## CoPtGeSi (No. 26)
GGA-PBEsol results
θ$_D$ from elastic constants: 400.2 K

## BaSr$_4$N$_2$Te$_2$ (No. 12)
HSE06 results
θ$_D$ from elastic constants: 201.7 K

## Na$_3$RbAg$_2$Bi$_2$ (No. 6)
GGA-PBEsol results
θ$_D$ from elastic constants: 139.5 K

## Rb$_2$BeO$_2$ (No. 139)
BEEF-vdW results
θ$_D$ from elastic constants: 209.2 K

## AgPt (P4/nmm)
r²SCAN results
θ$_D$ from elastic constants: 246.0 K

## Ca$_3$Al$_2$Te$_6$ (No. 146)
GGA-PBEsol results
θ$_D$ from elastic constants: 127.9 K

## ZnPbSn$_2$S$_2$Se$_2$ (No. 10)
GGA-PBEsol results
θ$_D$ from elastic constants: 223.5 K

## Ga2AlN2P (Imm2)
GGA-PBEsol results
θ$_D$ from elastic constants: 574.9 K

## MgLa2HfO6 (C2/m)
GGA-PBEsol results
θ$_D$ from elastic constants: 445.4 K

## Ga$_3$B$_4$P$_7$ (No. 119)
GGA-PBEsol results
θ$_D$ from elastic constants: 658.6 K

## LaBiO$_2$S (No. 11)
MACE-MPA-0 (machine-learned potential) results
θ$_D$ from elastic constants: 218.9 K

## HfTaNbSi$_6$ (No. 3)
GGA-PBEsol results
θ$_D$ from elastic constants: 566.9 K

## CaY$_2$F$_8$ (No. 12)
GGA-PBEsol results
θ$_D$ from elastic constants: 363.4 K

## Ni3Sb (I4/mmm)
GGA-PBEsol results
θ$_D$ from elastic constants: 354.4 K

## Cu2MgSiS2Te2 (Fmm2)
MACE-MPA-0 (machine-learned potential) results
θ$_D$ from elastic constants: 239.0 K

## NaAsCO (No. 148)
GGA-PBEsol results
θ$_D$ from elastic constants: 217.8 K

## Ti2NiAu (P4mm)
HSE06 results
θ$_D$ from elastic constants: 353.8 K

## LiMgP (P63mc)
GGA-PBEsol results
θ$_D$ from elastic constants: 497.6 K

## LaSeO$_3$Cl (No. 11)
HISS results
θ$_D$ from elastic constants: 231.7 K

## TiAl3 (Pmmm)
GGA-PBEsol results
θ$_D$ from elastic constants: 611.6 K
experiment: TiAl3 (I4/mmm): Debye temperature 681 K (single crystal, 295 K, from elastic constants, ultrasonic velocities)

## Mg3Hg2Se5 (I-4m2)
GGA-PBEsol results
θ$_D$ from elastic constants: 184.7 K

## In$_2$Ga$_2$P$_3$Sb (No. 35)
LDA results
θ$_D$ from elastic constants: 306.4 K

## zinc silicon nitride (ZnSiN$_2$) (No. 122)
LDA results
θ$_D$ from elastic constants: 762.4 K

## LiCuInGaTe$_4$ (No. 82)
PET-OMat-S (machine-learned potential) results
θ$_D$ from elastic constants: 187.2 K

## Ba$_4$PBiO (No. 107)
GGA-PBEsol results
θ$_D$ from elastic constants: 180.8 K

## Nb$_2$WSi$_6$ (No. 21)
GGA-PBEsol results
θ$_D$ from elastic constants: 639.0 K

## Pb$_3$SnO$_6$ (No. 148)
GGA-PBEsol results
θ$_D$ from elastic constants: 311.8 K

## SrCaCu$_2$ (No. 225)
GGA-PBEsol results
θ$_D$ from elastic constants: 237.8 K

## InScN$_2$ (No. 122)
GGA-PBEsol results
θ$_D$ from elastic constants: 394.6 K

## CdPbC$_4$N$_4$S$_4$ (No. 5)
GGA-PBEsol results
θ$_D$ from elastic constants: 152.3 K

## CdBeSSe (P3m1)
GGA-PBEsol results
θ$_D$ from elastic constants: 272.8 K

## Mg$_4$HgS$_5$ (No. 160)
GGA-PBEsol results
θ$_D$ from elastic constants: 270.2 K